Calculations on orthorhombic LiNa3K4S2Se2 in Fmm2 with PBEsol yield a V/N of 25.8 Å^3/atom.
With r2SCAN, we obtain for In3GaAsPSb2 in Cm (-1% biaxial strain in the (001) plane) an a-axis lattice constant of 14.30 Å, a cell length b of 4.321 Å, a lattice constant c of 7.636 Å, a ρ of 5.449 g/cc, a mean nearest-neighbour (NN) spacing of 2.555 Å and a minimum first-shell distance around In of 2.612 Å.
Calculations on orthorhombic InRbSe in Cmcm (under uniaxial strain of +2% in the [010] direction, other dimensions fixed) with MACE-MPA-0 (machine-learned potential) yield a minimum optical phonon frequency ω_min at the Γ point (imaginary modes negative) of 38.82 cm^-1.
Calculations on MnAgZnIn in P4mm with HISS yield a minimum optical phonon frequency ω_min at the Γ point (imaginary modes negative) of 78.29 cm^-1.
Calculations on BaCu2 in P6/mmm with r2SCAN+SOC yield a formation energy of 0.01 eV per atom.
With LDA, we obtain for tetragonal CuBS2 in I-42d ([110] axis strained uniaxially by -0.5%) a total energy per atom referenced to zero strain of 0.253 meV/atom and a uniaxial stress (tension positive) of -1.059 GPa.
With r2SCANh, we obtain for 3R-GaSe ([1-100] axis strained uniaxially by +2.4%) a calculated band gap of 1.68 eV. As measured, unstrained GaSe (R3m) has a band gap of 2.0 eV.
Calculations on TiRuIr6 in P4/mmm with PBEsol yield a minimum optical phonon frequency ω_min at the Γ point (imaginary modes negative) of 119.0 cm^-1, a phonon contribution to the basal-plane electrical resistivity at 300 K of 15.28 μΩ·cm, a c-axis ρ_e-ph at 300 K of 14.26 μΩ·cm, an electron-phonon coupling strength λ of 0.440 and a mean free path l_e of conduction electrons at 300 K of 5.410 nm.